Calculated properties

Task: estimate the DD-r2SCANH with spin-orbit coupling result for Ba2InS5Sb (Pnma, #62).
Answer: smallest vertical gap relative to the band gap E_g, both from DD-r2SCANH 0.00 eV

Q: What does r2SCAN+U give for Cr3Fe3Li4O16Sb2 (110) (Cm, #8)?
A: The surface energy is 1.00 J/m^2.

Task: estimate the GGA-PBEsol result for PdSn3Sr (I4mm, #107).
Answer: net magnetization 0.00 μB per atom

Task: estimate the r²SCAN result for Na2CoSe2 (Ibam).
Answer: net magnetization 0.00 μB per atom

Task: estimate the r²SCAN result for Ir2Si (Pnma, #62).
Answer: K_0 303 GPa

Q: What does r²SCAN give for CePdSn (Pnma)?
A: The average volume per atom is 23.8 Å³ per atom.
As measured, it has a volume of 23.61 Å³/atom (diffraction).

Task: estimate the r²SCAN result for 2H-BaCoO3 (P63/mmc).
Answer: calculated band gap 0.00 eV

Q: What does r²SCAN give for SrCaCuGe3 (Fmmm)?
A: The shear elastic modulus is 46 GPa and the E is 109 GPa.

Task: estimate the r²SCAN result for gamma-O2Te (P2_12_12_1, #19).
Answer: ΔE_f -1.06 eV/atom
Experiment gives O2Te (P41212) a formation enthalpy of -1.123 eV/atom (298 K).

Task: estimate the HSE result for AsCdPSi (I2_12_12_1, #24).
Answer: ΔE_f -0.23 eV/atom

Q: What does HSE give for H6K2O6Pb (R-3, #148)?
A: The calculated minimum direct band gap is 3.82 eV.

Q: What does r2SCAN0 give for CsF13Lu4 (Cm, #8)?
A: The ΔE_f is -4.32 eV/atom.

Q: What does r²SCAN give for Ti6ON2 (P-31m)?
A: The average volume per atom is 12.3 Å³ per atom.

Q: What does r2SCAN+U give for Mn2O5Tm (Pbam, #55)?
A: The K_0 is 181 GPa.

Q: What does HSE give for H2KNaO2 (P2_1/m, #11)?
A: The calculated minimum direct band gap is 5.08 eV.

Q: What does diffusion Monte Carlo on cohesion (with LDA's fixed nodes, against r2SCAN) give for Ba5SiO4Cl6 (C2/c)?
A: The diffusion Monte Carlo correction to the cohesive energy is -0.06 eV/atom.

Task: estimate the r2SCAN+rVV10 result for Cs2HgSiTe4 (I-42m).
Answer: net magnetization 0.00 μB per atom

Task: estimate the r²SCAN result for the (20-1) surface of Hf2CoAs (P21/m).
Answer: surface energy 1.76 J/m^2

Task: estimate the diffusion Monte Carlo on cohesion (with LDA's fixed nodes, against r2SCAN) result for K2LiBO3 (C2).
Answer: diffusion Monte Carlo correction to the cohesive energy 0.01 eV/atom

Q: What does r2SCAN+rVV10 give for Se4TaTl3 (I-43m, #217)?
A: The net magnetization is 0.00 μB per atom.

Q: What does r²SCAN give for Cl4MgNa2 (Pbam, #55)?
A: The average volume per atom is 22.2 Å³ per atom.

Task: estimate the vdW-DF-cx result for As2Se3 (R-3m, #166).
Answer: crystallographic density D_x 5.70 g cm⁻³
Measurements on As2Se3 (amorphous) find a density of 4.56 g/cm³.

Task: estimate the r²SCAN result for Sn3Zr5 (P6_3/mcm, #193).
Answer: K_0 111 GPa

Q: What does r²SCAN give for D022 Pt3V (I4/mmm, #139)?
A: The crystallographic density D_x is 17.92 g cm⁻³, the E_compound − E_competing phases is -17 meV per atom, the cohesion energy is 5.95 eV/atom and the Fermi-level density of states is 0.72 per eV per atom.

Q: What does G0W0 with the Bethe-Salpeter equation (from r2SCAN) give for Hf15O32Si (P1, #1)?
A: The calculated optical bandgap at the G0W0/BSE level is 5.71 eV and the calculated electron–hole binding energy counted in the optical gap E_opt is 0.64 eV.

Q: What does r²SCAN give for CuSn3Zr5 (P6_3/mcm, #193)?
A: The average volume per atom is 21.1 Å³ per atom.

Task: estimate the the RPA on the bulk modulus (on r2SCAN's orbitals) result for delta-AuSn.
Answer: bulk modulus K calculated within the RPA 91.4 GPa

Q: What does HSE06+D3 give for Cd2SeTe (P-4m2, #115)?
A: The HSE06 bulk modulus is 51 GPa, the shear modulus calculated with the HSE06 hybrid functional is 14 GPa, the Young's modulus calculated with HSE06 is 39 GPa, the Debye sound velocity v_D is 1.763 km/s and the G_min is 8.2 GPa.

Q: What does AFQMC on the volume (with the RPA's size correction) give for AgAuO2 (P21/c)?
A: The AFQMC bulk modulus is 73 GPa, the V_0 (AFQMC) is 14.28 Å³ per atom and the relative change in cell volume on going from DFT to auxiliary-field QMC is -1.2 %.

Q: What does r2SCAN+rVV10 give for BBaKO3 (C2/m, #12)?
A: The crystallographic density D_x is 4.29 g cm⁻³, the E_compound − E_competing phases is -13 meV per atom and the cohesion energy is 5.74 eV/atom.

Q: What does r²SCAN give for La3SiSn (110) (Cmmm, #65)?
A: The work function is 2.88 eV.

Task: estimate the r²SCAN result for filled skutterudite Fe4LaSb12.
Answer: crystallographic density D_x 7.84 g cm⁻³, E_compound − E_competing phases 46 meV per atom, cohesion energy 3.26 eV/atom and Fermi-level density of states 0.23 per eV per atom